DFT results

Ni2ZrSi (P63/mmc) | DFT (PBEsol) | bulk modulus B_0: 190 GPa
Ga2CuBa (Cmcm) | DFT (PBEsol) | bulk modulus B_0: 53 GPa
MnCrV4 (P4/mmm) | DFT (PBEsol) | bulk modulus B_0: 231 GPa
In5N2P2Sb (I-4m2) | PET-OMAD-S (machine-learned potential) | bulk modulus B_0: 76 GPa
HgCd3S4 (Amm2) | DFT (PBEsol) | bulk modulus B_0: 61 GPa
Ti2Hf3C5 (Immm) | MACE-MPA-0 (machine-learned potential) | bulk modulus B_0: 253 GPa
MoW3C4 (Imm2) | PET-OMat-S (machine-learned potential) | bulk modulus B_0: 368 GPa
K2RbI3 (P-3m1) | DFT (PBEsol) | bulk modulus B_0: 12 GPa
Zn8Hg2S2Te3Se5 (C2) | Stillinger-Weber (force field) | bulk modulus B_0: 70 GPa
Sr2CdGe2OS6 (P-421m) | DFT (PBEsol) | bulk modulus B_0: 44 GPa
Al4Mo2Sc (I4/mmm) | hybrid DFT (HSE06) | bulk modulus B_0: 148 GPa
In2Pd3La (P63/mmc) | PET-OMAD-S (machine-learned potential) | bulk modulus B_0: 98 GPa
AlIn4P4Sb (Cm) | MACE-MPA-0 (machine-learned potential) | bulk modulus B_0: 64 GPa
AlZnMn2 (P4/mmm) | PET-OMat-S (machine-learned potential) | bulk modulus B_0: 107 GPa
GaZn3YLa3 (R3m) | DFT (PBEsol) | bulk modulus B_0: 56 GPa
Cu3Sc2AlSiSe8 (P-4) | PET-OMat-S (machine-learned potential) | bulk modulus B_0: 46 GPa
Cs3Ag3As2 (R-3m) | hybrid DFT (HSE06) | bulk modulus B_0: 19 GPa
GaAl2La3Ca6N3 (C2/m) | PET-MAD-S 1.6 (machine-learned potential) | bulk modulus B_0: 58 GPa
MgTa2Se4 (Pnnm) | SOGGA | bulk modulus B_0: 82 GPa
NiCo3 (R-3m) | SevenNet-l3i5 (machine-learned potential) | bulk modulus B_0: 166 GPa
ZnCo2Si (P4/mmm) | SevenNet-l3i5 (machine-learned potential) | bulk modulus B_0: 190 GPa
magnesium telluride (Cmc21) | hybrid DFT (HSE06) | bulk modulus B_0: 37 GPa
ZnLiRuZr3 (I4/mmm) | DFT (PBEsol) | bulk modulus B_0: 115 GPa
Cd2BaCs2S4 (C2/m) | PET-OMat-S (machine-learned potential) | bulk modulus B_0: 19 GPa
AuNi2Zr2 (P4/mbm) | EAM (force field) (remark: doubtful: it relaxed to a cell whose proportions differ from the given one's by over 8%) | bulk modulus B_0: 144 GPa
zinc-blende MgSe (F-43m) | AFQMC | bulk modulus B_0: 53 GPa; vs expt.: MgSe (Fm-3m): bulk modulus = 62.8 GPa (powder, energy-dispersive X-ray diffraction under pressure)
LaAt3 (Cmcm) | DFT-LDA | bulk modulus B_0: 20 GPa
AlCuSeTe (I212121) | DFT (r2SCAN) | bulk modulus B_0: 62 GPa
Au5In5Sn2Bi3 (R3m) | DFT (PBEsol) | bulk modulus B_0: 72 GPa
WSiGe (Amm2) | PET-OMAD-S (machine-learned potential) | bulk modulus B_0: 194 GPa
Ni3Cu2Ti (Imm2) | DFT (r2SCAN) | bulk modulus B_0: 190 GPa
Bi3Ba2Li8Sb (Pm) | PET-OMAD-S+D3(BJ) (machine-learned potential) | bulk modulus B_0: 31 GPa